First-principles data

Si5Ta3 in P4/mmm, under 15 GPa pressure | PBEsol | V/N 14 Å³/atom
AlAs3AuIn in Cm | PBEsol | V/N 25 Å³/atom
BaNi2Ga2O7 in C2/c | PBE+U | V/N 15 Å³/atom
Ca3SSi in P3m1 | PBEsol | V/N 27 Å³/atom
Si3Sn in R3m, uniaxial strain ∥ [0001]: -3% | PBEsol | V/N 23 Å³/atom
Au7Fe in I4/mmm, uniaxial strain ∥ [110]: -2% | EAM (force field) | V/N 16 Å³/atom
NbS2Te2W in P3m1, uniaxial strain ∥ [1-100]: +2.4% | PBE+D3(BJ) | V/N 22 Å³/atom
Ba3O12Sn4Sr in Pmm2, uniaxial strain ∥ [100]: +1.2% | MACE-MPA-0 (machine-learned potential) | V/N 15 Å³/atom
Ga3LuO6 in Cm | PBEsol | V/N 12 Å³/atom
IrPt in Pm-3m | r²SCAN | V/N 15 Å³/atom
Pd2Ni2SiGe3 in Pm, -1.5% uniaxial strain along [100] | PBEsol | V/N 14 Å³/atom
cubic calcium titanate | SevenNet-l3i5 (machine-learned potential) | V/N 12 Å³/atom; vs observed: CaTiO3 (Pnma): volume = 11.18 Å³/atom (diffraction)
Mo4NbTi in P2/m, under 1.5 GPa pressure | PBE | V/N 16 Å³/atom
Al3NSb2 in P3m1 | PBE | V/N 23 Å³/atom
niobium (Nb) in Im-3m, under 2 GPa pressure | SevenNet-l3i5 (machine-learned potential) | V/N 18 Å³/atom; vs observed: Nb (Im-3m) at ambient pressure: volume = 18.07 Å³/atom (diffraction)
Ni3PdSi2 in P-3m1 | PBE | V/N 12 Å³/atom